DFT results

According to LDA, Sr₂InVO₆ (space group Fm3̄m) has a calculated band gap of 1.60 eV.
At the LDA level, BaSrZr₂O₆ (space group Amm2) shows a calculated band gap of 3.20 eV.
According to HSE06, Y₂ScAlN₄ (space group R3̄m) (+1% equibiaxial strain in (101̄0)) has a calculated band gap of 1.32 eV.
At the PBEsol level, SbIn (space group C2/m) shows a calculated band gap of 0.00 eV. As measured, SbIn (zincblende, F-43m) has a band gap of 0.18 eV (298 K).
According to PBE+D3, InLiO (space group P4/mmm) has a calculated band gap of 0.00 eV.
At the r²SCAN level, CuAu-ordered AlGaN₂ shows a calculated band gap of 3.67 eV.
According to r²SCAN, InGaAl₂O₆ (space group Cm) (+1.5% equibiaxial strain in (010)) has a calculated band gap of 3.23 eV.
At the HSE06 level, ZrSiO₄ (space group F4̄3m) shows a calculated band gap of 6.39 eV. When ZrSiO4 (phase not stated) is measured, the band gap is 6.5 eV (approximate).
According to PBE0@PBE, a sheet of PbO has a calculated band gap of 4.48 eV.
At the r²SCAN level, TiTaCo₃Al₃ (space group R3̄m) shows a calculated band gap of 0.00 eV.
At the PBE0 level, Sn2GeSiO8 (space group Pmmm) (+1.5% shear strain between [010] and [100]) shows a calculated band gap of 3.69 eV.
According to PBEsol, AuInSTe (space group R3m) has a calculated band gap of 0.00 eV.
At the PBEsol level, BaMn₂Sb₂ (space group I4/mmm) shows a calculated band gap of 0.00 eV. In experiments on BaMn2Sb2 (I4/mmm), the band gap is 0.41 eV (tetragonal ThCr2Si2-type, four-probe electrical resistivity).
At the SCAN level, Ba₃HfSn₂O₉ (space group P4/mmm) shows a calculated band gap of 2.13 eV.
At the LDA level, AuCuGa₂O₄ (space group P6̄m2) (pressurized to 9 GPa) shows a calculated band gap of 0.37 eV.
At the PBE+D3 level, Li₃AgCl₃Br (space group I4mm) shows a calculated band gap of 2.11 eV.